HSE06 run on RuZr₄Si₄ (C2/m) finished: N(E) within ~0.2 eV of EF = 0.311 states/eV per atom
LDA run on Al₃Pt₂ (P6₃/mmc) finished: formation enthalpy = -0.81 eV/atom [measured: Al3Pt2 (P-3m1): formation enthalpy -475 kJ/mol (quoted from the de Boer and Pretorius compilations)]
PBEsol run on ScAsSb (P4/nmm) finished: average volume per atom = 21.8 Å^3/atom
r²SCAN run on CuScOSe (R3̄m) finished: formation enthalpy = -2.01 eV/atom